Computed values

Cd2HgZnTe4 (Amm2, no. 38) was studied in DFT-HSE06, where its calculated band gap equals 1.10 eV.
AlHfZn (I4mm, no. 107) was studied in DFT-HSE06, where its calculated band gap equals 0.00 eV.
BaSrCuAs2 (Cmc21, no. 36) (+4.5% shear strain between [001] and [010]) was studied in BEEF-vdW (remark: doubtful: it relaxed to a cell whose proportions differ from the given one's by over 8%), where its calculated band gap equals 0.00 eV.
Within DFT-HSE06, CaZn4O5 (C2/m) is found to have a calculated band gap of 3.15 eV.
Within mBEEF, Ni2PdCu3P6 (R-3, no. 148) is found to have a calculated band gap of 0.00 eV.
AuSiAs (R3m, no. 160) (-3% uniaxial strain along [11-20]) was studied in DD-RSH-CAM, where its calculated band gap equals 0.95 eV.
CdBiAs (P3m1, no. 156) was studied in DFT-HSE06, where its calculated band gap equals 0.00 eV.
Within DFT-r2SCAN, Zr2VFe3 (R-3m) (at 4 GPa) (remark: doubtful) is found to have a calculated band gap of 0.00 eV.
Within DFT-HSE06, Li6PO5Br (F-43m, no. 216) is found to have a calculated band gap of 7.10 eV.
Within optB88-vdW, wurtzite-derived beta-copper gallium oxide is found to have a calculated band gap of 0.21 eV. In the lab, it shows a band gap of 1.47 eV (powder, diffuse reflectance absorption edge).
Within DFT-r2SCAN, Sc2MoZn5 (I4mm, no. 107) is found to have a calculated band gap of 0.00 eV.
In3GaB2As6 (P3m1, no. 156) was studied in DFT-HSE06, where its calculated band gap equals 0.00 eV.
YGaCO (R-3m, no. 166) (on the lattice of YAlCO) was studied in DFT-PBEsol, where its calculated band gap equals 0.91 eV.
Within DFT-HSE06, chalcostibite copper antimony disulfide (-1% biaxial strain in the (001) plane) is found to have a calculated band gap of 1.68 eV. Experimentally, CuSbS2 (Pnma) has a band gap of 1.5 eV (direct, p-type).
CaMg2S3 (C2/m, no. 12) was studied in WC, where its calculated band gap equals 2.67 eV.
Ag2CuIn (Pmmm, no. 47) was studied in DFT-HSE06, where its calculated band gap equals 0.00 eV.